GGA-PBE gives CuAu-ordered Ga2PAs (remark: doubtful) a static dielectric constant of 15.2.
GGA-PBE gives cubic AlN [F-43m, #216] a static dielectric constant of 8.7. In experiments on AlN (F-43m), the static permittivity is 8.07 (film, from the ellipsometric dielectric function).
GGA-PBE predicts that trigonal Rb2PtC2 [P-3m1, #164] (in the K2PtC2 lattice) (remark: doubtful) has a static dielectric constant of 11.4.
GGA-PBEsol gives rock salt LiBr a static dielectric constant of 12.4. Experiment gives it a static permittivity of 13.25 (tabulated).
PBE+D3(BJ) predicts that orthorhombic BeBr2 [Ibam, #72] (uniaxial [001] strain of -3%) has a static dielectric constant of 4.1.
GGA-PBEsol predicts that orthorhombic SnSiO4 [Cmmm, #65] (+1.6% uniaxial deformation along [100], cell otherwise fixed) has a static dielectric constant of 12.9.
GGA-PBEsol gives wurtzite AlSb [P63mc] (+1% biaxial strain in the (11-20) plane) (remark: doubtful) a static dielectric constant of 13.2. When unstrained AlSb (zincblende, F-43m) is measured, the static permittivity is 11.
GGA-PBEsol gives cubic Cs4SnS4 [P-43m, #215] ((001) in-plane biaxial strain of +1.2%) a static dielectric constant of 9.5.